Calculated properties

Within r²SCAN+D3(BJ), a freestanding sheet of ordered Hf0.8Zr0.2Se2 (space group C2/m) (1L nanosheet) is found to have a cleavage energy of 0.34 J/m2.

Within PBEsol, ordered Ga0.6Al0.4As0.2Sb0.8 (space group Cm) (remark: without LO-TO splitting) is found to have a highest optical phonon frequency at Γ of 321 cm^-1.

ordered Na2AuSb0.5As0.5 (space group Amm2) was studied in revPBE+D3(BJ) (remark: doubtful: the gap is so narrow that the bands may be inverted), where its m_e* equals 0.24 m₀.

The (10-10) surface plane of Mg2ZnO3 (space group P-3m1) (10.3 Å slab) was studied in SevenNet-0 (machine-learned potential), where its surface formation energy equals 2.33 J/m2.

Within PBE, the point defect Br_Cl in a sheet of ZrNCl (1 in every 8 substituted) (remark: doubtful) is found to have an E_vac − E_CBM of 4.56 eV.

Within HSE06@PBE, a freestanding sheet of ZrSn3S8 (space group P2/m) (2 layers thick) is found to have a calculated energy band gap of 1.75 eV.

La substituting for Sc in double perovskite Ba2ScNbO6 (space group Fm-3m) (1 in 4) was studied in SevenNet-0 (machine-learned potential) (remark: doubtful), where its substitution energy E_sub equals 1.87 eV.

Within TPSS, the (100) surface plane of HfSnO4 (space group P21/m) (11.3 Å slab) (remark: doubtful: it includes the strain energy of another functional's geometry) is found to have a surface formation energy of 1.34 J/m2.

Within PBEsol, the (100) surface of LaTeF (space group P4/nmm) (6.4 Å film) is found to have an E_vac − E_CBM of 3.35 eV.

The (111) surface of PdAl2 (space group Fm-3m) (6.9 Å film) was studied in PBE, where its DOS within ~0.2 eV of E_F equals 0.464 states/eV per atom.

The (001) surface plane of pyrite-type GeO2 (4.8 Å slab) was studied in PBEsol+D3, where its calculated lowest direct bandgap equals 1.167 eV. In the lab, bulk GeO2 (rutile, P42/mnm) shows a band gap of 4.6 eV.

Within PBE, the (100) surface of Cd2Zn3Se4Te (space group Imm2) (6.3 Å film) is found to have an IP of 5.45 eV.

L12 MnZn3 (space group Pm-3m) was studied in PBE (remark: not the ground state), where its net magnetization equals 0.65 Bohr magnetons per atom.

The (110) surface of zinc-blende CdS (space group F-43m) (10.3 Å film) was studied in PBE+D3, where its E_vac − E_CBM equals 4.09 eV. In the lab, CdS (P63mc) shows an electron affinity of 4.5 eV (n-type).

The (110) surface plane of TiO2 (anatase) (6.7 Å slab) was studied in WC, where its calculated lowest direct bandgap equals 2.203 eV. Measurements on bulk TiO2 (anatase, I41/amd) find a smallest direct gap of 3.5 eV.

Within PBEsol, the (0001) surface plane of 2H-Au (7.3 Å slab) is found to have a mean nearest-neighbour (NN) spacing of 2.877 Å, a z_max − z_min of the slab's atomic positions of 4.817 Å and a min. internuclear distance of 2.877 Å.

The (100) surface plane of KAlF4 (space group I-4m2) (18.3 Å slab) was studied in HSE06@PBE, where its E_vac − E_CBM equals 2.46 eV.

The (11-20) surface plane of ordered AlP0.2As0.8 (space group R3m) (4.0 Å slab) was studied in PBE, where its IP equals 5.70 eV.

Na2S (space group Pnma) was studied in HSE06@PBE, where its calculated lowest direct bandgap equals 3.229 eV.

Within r²SCAN, CsMn2P2 (space group I4/mmm) (remark: doubtful: the run may have ended in a false, metastable or unconverged electronic or spin state) is found to have a DOS within ~0.4 eV of E_F of 0.556 states/eV per atom, a degree of spin polarisation around E_F of -39.53 % and a maximum local spin moment of 2.031 μB. In the lab, it shows an ordered moment of 2.94 μB (for Mn, at 3.5 K, by neutron diffraction, on a powder).

The (110) surface plane of half-Heusler TiPtGe (space group F-43m) (10.5 Å slab) was studied in HSE06, where its calculated energy band gap equals 0.39 eV.

NbWS4 (space group Cm) was studied in optB86b-vdW (remark: doubtful: it includes the strain energy of another functional's geometry), where its enthalpy of formation equals -1.11 eV per atom.

A freestanding sheet of Janus SnSSe (3 layers thick) was studied in r²SCAN+D3(BJ), where its m_e* equals 0.35 m₀.

The (11-20) surface of InGaZnO4 (space group R3m) (5.0 Å film) was studied in vdW-DF2 (remark: doubtful: it includes the strain energy of another functional's geometry), where its surface formation energy equals 1.16 J/m2.